Calculated properties

| Compound | Space group | Functional | Remark | Result | expt. |
|---|---|---|---|---|---|
| Tl4TiSnF12 | P-3m1 | MACE-MPA-0 (machine-learned potential) | - | isotropic shear modulus μ (Hill approximation) 9.26 GPa; VRH Young's modulus 24.86 GPa; elastic stiffness constant C11 42.27 GPa; elastic stiffness constant C12 25.39 GPa; elastic stiffness constant C13 17.41 GPa; elastic stiffness constant C33 35.49 GPa | - |
| Fe6Zn2BN | P4/mmm, no. 123 | MACE-MPA-0 (machine-learned potential) | - | isotropic shear modulus μ (Hill approximation) 81.70 GPa; VRH Young's modulus 215.0 GPa; elastic stiffness constant C11 336.2 GPa; elastic stiffness constant C12 118.7 GPa; elastic stiffness constant C13 129.5 GPa; elastic stiffness constant C33 320.6 GPa | - |
| Ba8Sb4OH2 | I4/mmm, no. 139 | r2SCAN meta-GGA | - | isotropic shear modulus μ (Hill approximation) 21.77 GPa; VRH Young's modulus 54.08 GPa; elastic stiffness constant C11 67.45 GPa; elastic stiffness constant C12 19.94 GPa; elastic stiffness constant C13 17.19 GPa | - |
| Hf2ZrVN4 | Pmm2, no. 25 | MACE-MPA-0 (machine-learned potential) | - | isotropic shear modulus μ (Hill approximation) 119.5 GPa; VRH Young's modulus 309.0 GPa; Voigt-Reuss-Hill Poisson ratio ν_VRH 0.292; polycrystalline longitudinal sound velocity 6.318 km/s; vt (polycrystal) 3.423 km/s; Debye temperature derived from elastic moduli 506.8 K | - |
| In3Al3P3Sb2As | Amm2, no. 38 | PET-MAD-S 1.6 (machine-learned potential) | - | isotropic shear modulus μ (Hill approximation) 31.58 GPa; VRH Young's modulus 80.44 GPa; Γ-point frequency of the computational cell's topmost phonon branch 412.3 cm^-1; total energy with respect to the Pmm2-ordered phase -7.194 meV per atom; Voigt-Reuss-Hill Poisson ratio ν_VRH 0.274; Vickers hardness HV from an empirical formula 4.768 GPa | - |
| CuAu-ordered GaAlN2 | P-4m2, no. 115 | MACE-MPA-0 (machine-learned potential) | - | isotropic shear modulus μ (Hill approximation) 105.6 GPa; VRH Young's modulus 262.8 GPa; elastic stiffness constant C11 353.0 GPa; elastic stiffness constant C12 36.15 GPa; elastic stiffness constant C13 131.2 GPa; elastic stiffness constant C33 235.8 GPa | - |
| Ni8Ge3Si5 | Pm, no. 6 | PET-OMat-S (machine-learned potential) | - | isotropic shear modulus μ (Hill approximation) 57.61 GPa; VRH Young's modulus 153.5 GPa; Voigt-Reuss-Hill Poisson ratio ν_VRH 0.332; polycrystalline longitudinal sound velocity 5.814 km/s; vt (polycrystal) 2.917 km/s; Debye temperature derived from elastic moduli 417.6 K | - |
| CdZnTe2 | P-4m2 | r2SCAN meta-GGA | - | isotropic shear modulus μ (Hill approximation) 19.00 GPa; VRH Young's modulus 49.94 GPa; elastic stiffness constant C11 74.41 GPa; elastic stiffness constant C12 22.13 GPa; elastic stiffness constant C13 36.96 GPa | - |
| trigonal tellurium | P3_121, no. 152 | PBE+D3(BJ) | doubtful | isotropic shear modulus μ (Hill approximation) 25.82 GPa; VRH Young's modulus 63.53 GPa; elastic stiffness constant C11 60.16 GPa; elastic stiffness constant C12 13.10 GPa; elastic stiffness constant C13 35.23 GPa; elastic stiffness constant C33 89.75 GPa | shear modulus 16.7 GPa (A8), Young's modulus 41 GPa, C11 33 GPa, C12 9 GPa (single crystal, 293 K, ultrasonic), C13 25 GPa (trigonal, single crystal), C33 72.2 GPa (single crystal, 295 K, sound velocity) |
| MnPd2Ni | Pmm2 | PET-OMat-S (machine-learned potential) | - | isotropic shear modulus μ (Hill approximation) 51.80 GPa; VRH Young's modulus 138.6 GPa; Voigt-Reuss-Hill Poisson ratio ν_VRH 0.338; polycrystalline longitudinal sound velocity 4.668 km/s; vt (polycrystal) 2.307 km/s; Debye temperature derived from elastic moduli 320.5 K | - |
| Ga6InAs3Sb4 | R3m, no. 160 | PET-OMat-S (machine-learned potential) | - | isotropic shear modulus μ (Hill approximation) 26.80 GPa; VRH Young's modulus 67.44 GPa; elastic stiffness constant C11 83.48 GPa; elastic stiffness constant C12 28.53 GPa; elastic stiffness constant C13 24.10 GPa; elastic stiffness constant C33 98.56 GPa | - |
| diamond-cubic germanium | Fd-3m, no. 227 | PET-MAD-S 1.6 (machine-learned potential) | - | isotropic shear modulus μ (Hill approximation) 35.91 GPa; VRH Young's modulus 89.77 GPa; elastic stiffness constant C11 95.18 GPa; elastic stiffness constant C12 42.14 GPa; elastic stiffness constant C44 43.99 GPa; Voigt-Reuss-Hill Poisson ratio ν_VRH 0.250 | shear modulus 56.4 GPa (isotropic-solid value), Young's modulus 130 GPa, C11 129 GPa (diamond), C12 48 GPa (cubic, single crystal, 298 K), C44 67.3 GPa (diamond structure, elastic wave velocity), Poisson's ratio 0.27 (298 K) |
| Mg2CdPAs | P3m1 | PET-OMAD-S (machine-learned potential) | - | isotropic shear modulus μ (Hill approximation) 24.57 GPa; VRH Young's modulus 64.82 GPa; elastic stiffness constant C11 101.8 GPa; elastic stiffness constant C12 54.00 GPa; elastic stiffness constant C13 34.02 GPa; elastic stiffness constant C33 93.35 GPa | - |
| h-scandium nitride | P6_3/mmc, no. 194 | DFT (PBE) | - | isotropic shear modulus μ (Hill approximation) 69.79 GPa; VRH Young's modulus 182.9 GPa; Voigt-Reuss-Hill Poisson ratio ν_VRH 0.310 | - |
| ZrWCu6 | Pmm2, no. 25 | EAM (force field) | - | isotropic shear modulus μ (Hill approximation) 36.29 GPa; VRH Young's modulus 97.24 GPa | - |
| CsCl-type HfCo | - | DFT (PBEsol) | not the ground state; doubtful | isotropic shear modulus μ (Hill approximation) 47.83 GPa; VRH Young's modulus 130.9 GPa; elastic stiffness constant C12 138.7 GPa; largest atomic spin magnetic moment 0.443 μB; Voigt-Reuss-Hill Poisson ratio ν_VRH 0.368; polycrystalline longitudinal sound velocity 4.176 km/s | - |
| zinc-blende SiGe | F-43m | SevenNet-l3i5 (machine-learned potential) | - | isotropic shear modulus μ (Hill approximation) 39.86 GPa; VRH Young's modulus 102.4 GPa; elastic stiffness constant C11 122.7 GPa; elastic stiffness constant C12 57.26 GPa; elastic stiffness constant C44 45.48 GPa | - |
| InGa3AlN5 | R3m, no. 160 | GFN1-xTB (tight binding) | - | isotropic shear modulus μ (Hill approximation) 45.99 GPa; VRH Young's modulus 118.5 GPa; Voigt-Reuss-Hill Poisson ratio ν_VRH 0.289; Vickers hardness HV from an empirical formula 6.944 GPa; polycrystalline longitudinal sound velocity 5.495 km/s; vt (polycrystal) 2.994 km/s | - |
| Hf2Zr2Ti3N7 | R3m, no. 160 | PET-OMAD-S (machine-learned potential) | - | isotropic shear modulus μ (Hill approximation) 145.3 GPa; VRH Young's modulus 364.9 GPa; elastic stiffness constant C11 429.9 GPa; elastic stiffness constant C12 132.9 GPa; elastic stiffness constant C13 182.7 GPa; elastic stiffness constant C33 384.6 GPa | - |
| MnFe2Co2 | Fmmm, no. 69 | MACE-MPA-0 (machine-learned potential) | doubtful: it relaxed to a cell whose proportions differ from the given one's by over 8% | isotropic shear modulus μ (Hill approximation) 69.51 GPa; VRH Young's modulus 181.9 GPa; Voigt-Reuss-Hill Poisson ratio ν_VRH 0.308; polycrystalline longitudinal sound velocity 5.506 km/s; vt (polycrystal) 2.899 km/s; Debye temperature derived from elastic moduli 428.5 K | - |
| Mn3Ni | Pm-3m, no. 221 | PET-OMat-S (machine-learned potential) | - | isotropic shear modulus μ (Hill approximation) 90.61 GPa; VRH Young's modulus 228.6 GPa; elastic stiffness constant C11 220.6 GPa; elastic stiffness constant C12 129.3 GPa; elastic stiffness constant C44 142.9 GPa; Voigt-Reuss-Hill Poisson ratio ν_VRH 0.262 | - |
| Na2TaNbO6 | R-3 | SevenNet-l3i5 (machine-learned potential) | - | isotropic shear modulus μ (Hill approximation) 54.50 GPa; VRH Young's modulus 143.3 GPa; elastic stiffness constant C11 235.5 GPa; elastic stiffness constant C12 69.04 GPa; elastic stiffness constant C13 82.49 GPa; elastic stiffness constant C33 222.9 GPa | - |
| wurtzite indium phosphide | P6_3mc, no. 186 | PBE+D3(BJ) | - | isotropic shear modulus μ (Hill approximation) 30.49 GPa; VRH Young's modulus 79.05 GPa; elastic stiffness constant C11 108.7 GPa; elastic stiffness constant C12 47.98 GPa; elastic stiffness constant C13 35.42 GPa | InP (F-43m): shear modulus 33 GPa, Young's modulus 95 GPa (polycrystal) |
| LaMnAsBi | I4/mmm, no. 139 | PET-OMat-S (machine-learned potential) | - | isotropic shear modulus μ (Hill approximation) 38.97 GPa; VRH Young's modulus 96.16 GPa; elastic stiffness constant C11 113.1 GPa; elastic stiffness constant C12 49.24 GPa; elastic stiffness constant C13 36.24 GPa; elastic stiffness constant C33 82.75 GPa | - |